How well do first-principles methods describe C8H18O12U (P-1)?

Volume
- expt.: 10.12 Å³/atom (293 K, diffraction)
- calculated, r²SCAN+rVV10: 9.21 Å³/atom